Task: estimate the r2SCAN+rVV10 result for an N atom (in C2H7N, which has no bond to the surface; bonded to H and 2 C) of reacted Sn(NMe2)4 (split into C6H18N3Sn (on Ru) and C2H7N (with H from the slab, with no bond to the surface)) on Ru(0001) surface with a monolayer of hydrogen adsorbed at fcc hollow sites (coverage 0.99 per nm²) (remark: other products may be lower).
Answer: interatomic distance between bonded N and H atoms 1.02 Å, interatomic distance between bonded N and C atoms 1.46 Å and height h above the top non-H atom of the adsorbate-free slab 3.3 Å

Task: estimate the r2SCAN+rVV10 result for (Ga, V) co-doped TiO<sub>2</sub> in the α-PbO<sub>2</sub> structure (1 Ga and 1 V on Ti sites per 8 f.u.) (lowest arrangement found, stress-free, space group P1) (remark: not checked against measurements; the α-PbO2-type cell's phonons weren't tested).
Answer: smallest lattice constant 4.512 Å, second-longest lattice constant 4.861 Å, length of the longest unit-cell vector 5.499 Å, V/Z 30.15 Å3 and max. displacement from ideal site 0.11 Å

Q: What does DFT-PBEsol give for rock-salt MgO ((001) film clamped to the lattice of VN, space group I4/mmm, pseudocubic axes a ≤ b) (remark: the same calculation in PBEsol on the r2SCAN+rVV10 structure missed its lab check)?
A: The ion-clamped dielectric constant in the a direction is 3.08, the high-frequency dielectric constant along b is 3.08 and the optical dielectric constant along the c axis is 3.21.

Q: What does LAK ΔSCF on r2SCAN geometries give for a Hf atom (bonded to 1 F at 2.02 Å and 5 O at 2.02 to 2.19 Å; bonded to the added F; 3.1 Å into the monoclinic HfO2(010) from the electrode's outer plane) at F on O's site (1.6 Å into the monoclinic HfO2(010) from the electrode's outer plane) in a stack of m-HfO<sub>2</sub>(010) with TiN(001) top and bottom electrodes and 7.5 additional O atoms per nm² (remark: atoms' shifts narrowly missed their lab check; one small model of the interface; the shift's zero is unsure by a few tenths of an eV; the frozen core made Hf's shifts 21% too large in test molecules)?
A: The BE(Hf 4f) − mean BE(Hf 4f in defect-free monoclinic HfO<sub>2</sub>(010), 3–5.5 Å from the metal) is 0.24 eV.

Task: estimate the PBEsol on rescaled r2SCAN geometries result for cleavage fracture on a (100) plane decorated with As_Si substitutional defects in cubic silicon (space group Fd-3m) (1.69 As per nm² or 1 per 4 primitive cells of the plane, neutral cell, cut between atomic planes 1.36 Å apart) (remark: not checked against measurements; may be of another magnetic state).
Answer: change in the work of rigid separation from the pure host value, per arsenic atom -1.82 eV, maximum traction under rigid separation (estimated at the r2SCAN peak-traction opening) 28.6 GPa and relative change in peak traction compared with the pure crystal, estimated at the r2SCAN peak opening -5.0 %

Q: What does r2SCAN+rVV10//rev-vdW-DF2 give for CHC(CF<sub>3</sub>)O(ads) → CF<sub>3</sub>CO(ads) + CH(ads) on Ir(211) (remark: the same calculation in rev-vdW-DF2 missed its lab check)?
A: The activation energy from the adsorbed reactant is 0.89 eV.

Q: What does HISS give for Br on the O site (Br<sub>O</sub>) in monoclinic hafnium oxide (space group P2<sub>1</sub>/c) (on the O site with 3 Hf neighbours at a mean 2.08 Å, net spin 0 μB at charge +5 and 1 μB at charge +4) (remark: it has rearranged away from the named sites; a lower electronic state was found; one charge is never the lowest (negative U); an unsure charge correction; such values missed their lab check)?
A: The emission FWHM at 0 K for electron capture in charge state +5 is 0.74 eV.

Task: estimate the DFT-PBEsol result for hcp Pb (space group P63/mmc).
Answer: lattice parameter along the a axis 3.467 Å and length of lattice vector c 5.739 Å
Measurements on it find a = 3.48, c = 5.59 Å (diffraction).

Q: What does rev-vdW-DF2 on r2SCAN+rVV10 geometries give for single tantalum adatom on suspended monolayer WSe<sub>2</sub> (1H polytype) without defects (remark: not checked against measurements; the highest hop lies on one face, not in the crossing; assumes that the spin changes freely; a lower state that displaces an atom of the sheet isn't counted)?
A: The permeation barrier across the sheet, referenced to the lowest-energy site is 1.25 eV.

Task: estimate the transition-state theory on ωB97M-V//r2SCAN+rVV10 result for the reaction O-H* + Ta(NtBu)(NMe2)3 → O-Ta(NHtBu)(NMe2)3* (Ta(NtBu)(NMe2)3 = (tert-butylimido)tris(dimethylamido)tantalum) on methylated a-SiO<sub>2</sub> (SiOCH model) with 2.8 Si-CH<sub>3</sub> and 1.4 OH per nm² (1.45 nm² cell, gas at 10 Pa) (remark: r2SCAN+rVV10 missed its lab check on sticking probabilities; one patch of a glass that a learned potential made; the slab may have a lower form; with estimated vibrations).
Answer: log10(k/s⁻¹) from the adsorbed state at 250 °C 8.5

Task: estimate the r2SCAN ΔSCF on r2SCAN+rVV10 geometries result for an O atom (in C4H10AlO; bonded to C and Al; accepting 3 H bonds from N) of the adsorbed product of the step N-H* + AlMe2(OiPr) → N-AlMe(OiPr)* + CH4 on β-Si3N4(0001) with 6.0 NH2 and 6.0 NH per nm² (coverage 0.67 per nm²) (remark: not checked against measurements; the product may have lower forms).
Answer: O 1s BE shift (ref. O bound to C and Al in DMAI vapor) -2.04 eV, initial-state part of the O 1s shift (relative to O bonded to C and Al in gaseous AlMe2(OiPr)) -0.85 eV and final-state (screening) part of the O 1s shift (relative to O bonded to C and Al in gaseous AlMe2(OiPr)) -1.19 eV

Task: estimate the DD-PBE0 result for interstitial H in a-InGaZnO<sub>4</sub> at a reduced density of 5.24 g/cm³ (168-atom sample no. 3, Fermi level at the conduction band minimum, against ½H2) (remark: a learned potential made the glass; not checked against measurements).
Answer: site-minimum formation energy, charge +1 -0.68 eV, E<sub>form</sub> at the most stable site (q = -1, hydride only for q = -1) -0.28 eV and formation energy E<sub>f</sub> at the most favorable site for OH with two neighboring trapped electrons at charge -1 -1.27 eV

Q: What does scalar-relativistic PBE0 give for an isolated neutral Y–La atom pair (lowest electronic state found, head-on collision, by centre-of-mass energy) (remark: not checked against measurements)?
A: The r<sub>min</sub> at 1 eV is 2.098 Å, the r<sub>min</sub> at 3 eV is 1.997 Å, the r<sub>min</sub> at 10 eV is 1.800 Å, the r<sub>min</sub> at 30 eV is 1.551 Å, the r<sub>min</sub> at 100 eV is 1.250 Å and the r<sub>min</sub> at 300 eV is 0.970 Å.

Q: What does HSE06 + one-dimensional multiphonon theory give for Cu on the Si site (Cu<sub>Si</sub>) in 4H-silicon carbide (on the hexagonal site of Si, net spin 2 μB at charge -1 and 1 μB at charge -2) (remark: from an extrapolated curve; other routes probably dominate; such values missed their lab check badly, and real capture can be far faster)?
A: The direct multiphonon electron capture cross-section at 300 K, charge state -1 is 1.5e-22 cm², the direct multiphonon electron capture cross-section at 150 K, charge state -1 is 2.3e-23 cm², the direct multiphonon electron capture cross-section at 450 K, charge state -1 is 6.5e-22 cm², the nonradiative electron capture coefficient at 300 K, direct multiphonon emission, for a center initially in charge state -1 is 2.9e-15 cm³/s, the E<sub>a</sub> of the electron capture cross section around 300 K, defect initially in charge state -1 is 0.08 eV and the hole capture cross section by direct multiphonon emission at 300 K for the defect in charge state -2 is 2.9e-23 cm².

Q: What does PBEsol + non-self-consistent spin-orbit coupling on rescaled r2SCAN geometries give for an isolated 0.95 nm thick (111) slab of cubic silver (space group Fm-3m) (4 atomic layers, 300 K, current along [1-21]) (remark: not checked against measurements)?
A: The ballistic electrical conductance per unit transverse length is 10.8 G₀/nm, the conductance per unit cross-section in the ballistic limit is 0.894 ×10¹⁵ S/m², the ballistic conductance per area normalized to the bulk value is 1.01 and the electrical conductivity normalized to the bulk value for the same constant relaxation time is 0.983.

Task: estimate the transition-state theory on ωB97M-V//PBE0-D3(BJ) result for the gas-phase reaction V(OtBu)4 + NH3 → V(NH2)(OtBu)3 + tBuOH (remark: not checked against measurements; the barrier from the reactants' complex may be much higher).
Answer: log10 k<sub>eff</sub> (s⁻¹) per molecule at 100 Pa co-reactant pressure and 200 °C -7.4, log10 k<sub>eff</sub> (s⁻¹) per molecule at 100 Pa co-reactant pressure and 300 °C -5.7 and log10 k<sub>eff</sub> (s⁻¹) per molecule at 100 Pa co-reactant pressure and 400 °C -4.4

Task: estimate the DFT (r2SCAN) result for F on As's site in cubic BAs (space group F-43m) (charge -1, 1 unpaired electron, F relaxed off the site).
Answer: off-center displacement of F 0.75 Å

Task: estimate the ωB97M-V/SMD//B3LYP-D4 with 12 explicit outer waters result for aqueous-phase [Ir(OH)<sub>2</sub>(H<sub>2</sub>O)<sub>4</sub>]2+ (octahedral, doublet).
Answer: mean total intrinsic atomic orbital (IAO) charge of the outer-shell waters 0.66 e

Q: What does rev-vdW-DF2 give for an ordered monolayer of the thiol C4H10S (R-SH → RS* + ½ H2, R = butyl) on clean cobalt (0001) surface (5.44 molecules per nm², 2 per cell) (remark: this kind of calculation missed its lab check; such changes were mostly too negative)?
A: The overlayer-induced change in work function ΔW is -1.67 eV.

Q: What does HSE06 at r2SCAN's lattice give for Si on Ga's site next to interstitial H in zinc-blende GaAs (space group F-43m) (charge 0, C3v symmetry, local vibrational mode: the 2nd highest of 3, a bend or wag of H across its bond to Si, 2-fold degenerate)?
A: The harmonic frequency calculated in the 64-atom host supercell with one k-point is 894 cm⁻¹.

Task: estimate the DFT (r2SCAN) result for an isolated [100] wire in vacuum, 0.79 nm in diameter, of tetragonal titanium trialuminide (space group I4/mmm) (D022 structure, 12 atoms per repeat, as Al9Ti3, 300 K, current along the wire) (remark: not checked against measurements; magnetic here, unlike the bulk, perhaps spuriously).
Answer: conductance in the ballistic limit (Fermi energy shifted by -0.2 eV) 2.04 G₀, conductance in the ballistic limit (Fermi energy shifted by -0.1 eV) 1.57 G₀, conductance in the ballistic limit (Fermi energy shifted by +0.1 eV) 1.46 G₀ and conductance in the ballistic limit (Fermi energy shifted by +0.2 eV) 1.89 G₀

Task: estimate the PBE0-D3(BJ)//ωB97X-D3(BJ) result for dissociative ionization of gaseous SiHFClI into SiHFCl + I⁺ + 2 e⁻ by electron impact (remark: not checked against measurements).
Answer: 0 K thermochemical threshold energy 13.58 eV

Task: estimate the DFT (r2SCAN) result for a Si dangling bond (backed by two Ge and one Si) near the interface of HfO2/SiO2 on Si0.75Ge0.25(001) strained to Si (0.6 Å into the Si0.75Ge0.25 from interface 4, the lower (001) face of Si0.75Ge0.25 against SiO2, total charge -1, reaction: Si-H + H in a bond of the channel → bare Si + H2) (remark: one path at one site in one model; the bonds that change differ from those named; only H's modes are counted, with one too many at the saddle; the same calculation in HSE06 missed its lab check).
Answer: zero-point vibrational energy (ZPVE) correction to the forward barrier height, with H -0.077 eV, ZPE correction to E<sub>a</sub>,fwd with D in place of H -0.055 eV, change in reverse barrier height due to zero-point energy, H case -0.025 eV, zero-point energy correction to the reverse barrier for deuterium -0.018 eV, zero-point energy contribution to ΔE of reaction, with hydrogen -0.052 eV and ZPE correction to the reaction energy (D) -0.037 eV

Q: What does ωB97M-V//ωB97X-D3(BJ) give for gaseous SiH3(Me-amd) (name: (N,N'-dimethylacetamidinato)silane) (remark: not checked against measurements; the ion is at best metastable; a dipole-bound anion wouldn't show in this basis)?
A: The EA_adiab is -0.75 eV.